Calculated properties

GaS in R-3m by r²SCAN+rVV10 => lattice constant a 3.588 Å, c lattice constant 23.25 Å; vs measured: a = 3.605, c = 23.45 Å (3-layer polytype, powder X-ray diffraction)
Zr3Pt2PdZn3 in P31m, neutral B interstitial, 27-atom cell, from the pure elements by r²SCAN+SOC (remark: doubtful: it includes the strain energy of another functional's geometry) => formation energy 1.24 eV
BaAg<sub>2</sub>BiAs in P4/nmm by r2SCAN (remark: without LO-TO splitting) => top zone-centre optical mode 198 cm-1
ordered HgS<sub>0.25</sub>Se<sub>0.75</sub> in Pmm2, As<sub>Se</sub> (site 1 of 2), site fraction 1/12 by r2SCAN => lattice constant a 4.304 Å, unit-cell parameter b 8.616 Å, c lattice constant 6.151 Å, average of the 4 shortest interatomic distances from the doping site 2.552 Å, change in cell volume per atom -0.441 %
BaGe<sub>7</sub>P<sub>12</sub> in R-3 by HSE06 => calculated maximum gap around the Fermi energy 1.668 eV, calculated E<sub>LUMO</sub> − E<sub>HOMO</sub> 1.668 eV; vs measured: band gap 1.6 eV (powder, diffuse reflectance)
zinc blende AlSb, Pb<sub>Al</sub>, site fraction 1/27 by r²SCAN+rVV10 (remark: doubtful) => total spin moment per cell 0.250 μ_B, maximum spin magnetic moment on a single atom 0.021 μ_B
Zr<sub>7</sub>C<sub>2</sub>N<sub>5</sub> in C2/m, neutral Vac<sub>N</sub> (site 1 of 3), 42-atom host supercell, chemical potentials taken from the elemental phases by SevenNet-l3i5 (machine-learned potential) => formation energy 2.88 eV
LiP in P2<sub>1</sub>/c by r2SCAN => average volume per atom 15.7 A^3/atom; vs measured: volume 15.58 Å³/atom (diffraction)
ordered In<sub>0.5</sub>Ga<sub>0.5</sub>S in Cm, two-dimensional (2D) nanosheet, N = 3 layers by r²SCAN+D3(BJ) (remark: doubtful) => E<sub>vac</sub> − E<sub>CBM</sub> 3.65 eV
Ti<sub>2</sub>Pd<sub>3</sub>(100) surface in Cmcm, slab thickness = 21.1 Å by HSE06 (remark: doubtful: it includes the strain energy of another functional's geometry) => surface energy per unit area 1.96 J/m^2
RbAu<sub>3</sub>Si(11-20) surface in R3m, slab thickness = 17.0 Å by PBEsol => vacuum work function 3.30 eV
RhPt<sub>4</sub> in R-3m by r²SCAN+SOC (remark: doubtful: it includes the strain energy of another functional's geometry) => ΔH<sub>f</sub> 0.00 eV per atom
CuAsO2 in P-1, sheet, 1 layer by LDA+U => electron effective mass 1.00 m_e
ordered Sn<sub>0.375</sub>Si<sub>0.625</sub> in P-4m2, neutral Si<sub>Sn</sub> (site 1 of 2), 32-atom simulation cell by r2SCAN => calculated maximum gap around the Fermi energy 0.332 eV, calculated E<sub>LUMO</sub> − E<sub>HOMO</sub> 0.332 eV
ZrPd<sub>5</sub>Zn<sub>4</sub>(101) surface in P4/mmm, slab thickness = 11.8 Å by PBEsol => calculated energy gap 0.00 eV
ordered HfS<sub>1.75</sub>Se<sub>0.25</sub>, neutral Vac<sub>S</sub> (site 2 of 7) in a sheet, 36-atom simulation cell by PBEsol => vacuum work function 4.94 eV
Ti5AlPb2 in I4/mcm, (101) surface, 11.6 Å film by r²SCAN+SOC (remark: doubtful: it includes the strain energy of another functional's geometry) => surface energy per unit area 1.61 J/m^2
1T-TiS<sub>2</sub> in P-3m1, Bi<sub>S</sub>, site fraction 1/18 by PET-OMat-S+D3(BJ) (machine-learned potential) => energy of substitution 1.86 eV
Al<sub>3</sub>As<sub>2</sub>Sb in P6<sub>3</sub>mc, Sn<sub>As</sub> (site 1 of 2), site fraction 1/16 by HSE06 (remark: doubtful: the k-mesh, or the interpolation on it, may be too coarse) => total spin moment per cell 0.000 μ_B, maximum spin magnetic moment on a single atom 0.000 μ_B
ScAuGa in P-62m by LDA (remark: doubtful: it includes the strain energy of another functional's geometry) => ΔH<sub>f</sub> -0.80 eV per atom
BaCaZn in P4/nmm by HSE06 (remark: doubtful: it includes the strain energy of another functional's geometry) => ΔH<sub>f</sub> -0.11 eV per atom
Ca<sub>2</sub>IrZn<sub>6</sub> in P-3m1 by LDA => calculated energy gap 0.00 eV
PtPdSi in P4/nmm, Ga<sub>Si</sub>, site fraction 1/8 by r²SCAN+SOC => D(E) averaged from about 0.4 eV below to about 0.4 eV above E<sub>F</sub> 0.147 states/eV per atom
CaSn<sub>2</sub> in R-3m, In<sub>Sn</sub> (6-fold site), doped with 25% indium by r2SCAN => D(E) averaged from about 0.4 eV below to about 0.4 eV above E<sub>F</sub> 0.352 states/eV per atom